DFT results

* monoclinic ZrO2 in P21/c, -0.8% biaxial strain in the (100) plane: PBE unit-cell edge length a 5.223 Å, cell length b 5.203 Å, c 5.337 Å, density 5.725 g/cm³, mean distance to the closest neighbouring atom 2.090 Å, shortest Zr–neighbor distance in the first coordination shell 2.056 Å; vs expt.: ZrO2 (P21/c): a = 5.147, b = 5.205, c = 5.319 Å (powder XRD, on the paper's own axes); unstrained ZrO2 (α, P21/c): density 5.68 g/cm³
* PbTiO3 in R3m, No. 160, -1% uniaxial strain along [0001]: PBEsol mean transverse normal strain 0.179 %
* Be3CdO4 in I-42m, No. 121, on the lattice of Be3MgO4: r2SCAN computed direct gap Eg,dir 4.099 eV
* SnSrRu2O6 in Imm2, No. 44: SevenNet-0 (machine-learned potential) wavenumber of the lowest-lying optical phonon at the Brillouin zone centre (negative if imaginary) 97.20 cm⁻¹
* Hf2ZrTiS8 in P2/m, No. 10, +4.5% uniaxial strain along [010]: PBE+D3(BJ) (remark: without LO-TO splitting) maximum zone-center phonon frequency (no LO-TO splitting) 338 cm⁻¹
* MgZnO2 in P3m1, No. 156, P3m1 order with 50% unlike pairs: r2SCAN (remark: doubtful: it includes the strain energy of another functional's geometry) energy relative to the P3m1 ordering with 17% unlike pairs -3.983 meV atom⁻¹
* Hf3Zr4N7 in Immm: r2SCAN volume per atom 12 Å3/atom
* MgSe in R3m, No. 160: PET-OMat-S (machine-learned potential) volume per atom 27 Å3/atom
* MnAl2O4 spinel: HSE06 computed E_gap 4.6 eV
* BaPbHf2O6 in P4/mmm, No. 123: HSE06@PBE computed E_gap 4.8 eV
* Cd7HgSe8 in Cm, No. 8: HSE06@PBE computed E_gap 1.2 eV
* LaYAl2O6 in R32, No. 155: PBE computed direct gap Eg,dir 4.586 eV
* In3AlSb3As in Pm, No. 6, +3.6% uniaxial strain along [010]: PBE+D3(BJ) energy relative to the unstrained structure 6.528 meV atom⁻¹, uniaxial normal stress (compression negative) 1.824 GPa
* Li2BiAsF12 in P-1, No. 2: r2SCAN average electron effective mass 1.96 m_e
* Ga4PBi2Sb in I-42m, No. 121, at 1.5 GPa: PBE+D3 volume per atom 28 Å3/atom
* KLa2VO6 in C2/m, No. 12: PBE+U unit-cell edge length a 12.67 Å, cell length b 5.728 Å, c 8.838 Å, β (conventional cell) 105.7 deg
* GeSi3O8 in C2/m: PBEsol (remark: without LO-TO splitting) maximum zone-center phonon frequency (no LO-TO splitting) 898 cm⁻¹
* Ag5PS4I2 in Amm2, No. 38, +1% biaxial strain in the (001) plane: r2SCAN+D3(BJ) computed direct gap Eg,dir 1.786 eV
* SiO2 in C222_1, No. 20, -1.5% biaxial strain in the (100) plane: HSE06 computed direct gap Eg,dir 7.591 eV; vs expt.: unstrained SiO2 (P42/mnm): optical gap 8.75 eV (single crystal, 290 K, optical absorption threshold)
* SbB2N3 in Amm2, No. 38: rev-vdW-DF2 density 4.795 g/cm³, mean distance to the closest neighbouring atom 1.558 Å, unit-cell edge length a 5.401 Å, cell length b 2.670 Å, c 17.81 Å, avg. NN distance at the Sb site (3 neighbors) 2.354 Å
* In2NP in P3m1, No. 156: PBE+D3 (remark: doubtful: it includes the strain energy of another functional's geometry) ΔEf 0.1 eV per atom
* Ba2ZrTiO6 in Pmm2, No. 25, at 6 GPa: r2SCAN+D3(BJ)-ATM volume per atom 13 Å3/atom
* In2Ga3P5 in R3m, No. 160: GFN1-xTB (tight binding) wavenumber of the lowest-lying optical phonon at the Brillouin zone centre (negative if imaginary) 37.54 cm⁻¹
* Al3As2Sb in I-4m2, No. 119: PBEsol hole effective mass mh* harmonically averaged over directions 0.206 m_e, G_Hill 34.94 GPa, E_Hill 88.88 GPa, elastic modulus C11 119.1 GPa, elastic modulus C12 27.54 GPa
* Ti4AlSi3 in Pm, No. 6, -2.4% biaxial strain in the (010) plane: PBEsol density of electronic states g(E) within roughly 0.2 eV on either side of the Fermi level 0.516 states/eV per atom, energy relative to the unstrained structure 14.98 meV atom⁻¹, mean in-plane normal stress in the tension-positive convention -6.726 GPa
* CdMnTe2 in P3m1, No. 156, at 1.5 GPa: revPBE+U magnetization M 1.2 μB/atom
* NbMoSi4 in Cmmm, No. 65: PET-OMat-S (machine-learned potential) (remark: without LO-TO splitting) maximum zone-center phonon frequency (no LO-TO splitting) 378 cm⁻¹
* SnSi7C8 in Pm, +1.5% biaxial strain in the (001) plane: revPBE (remark: doubtful) average electron effective mass 0.37 m_e
* Cu3Ag3Sn2 in P4mm, No. 99: r2SCAN+rVV10 (remark: doubtful) density of electronic states g(E) within roughly 0.2 eV on either side of the Fermi level 0.312 states/eV per atom
* Li4YNbO6 in C2, No. 5: LDA (remark: doubtful: it includes the strain energy of another functional's geometry) ΔEf -2.9 eV per atom
* GaVS4 in Cmmm: PBEsol unit-cell edge length a 7.838 Å, cell length b 8.286 Å, density 3.764 g/cm³, mean distance to the closest neighbouring atom 2.318 Å, longest Ga bond length in the first coordination shell 2.565 Å
* HFeSe2 in Pnnm, No. 58, +1.5% biaxial strain in the (100) plane: PBEsol computed E_gap 0.0 eV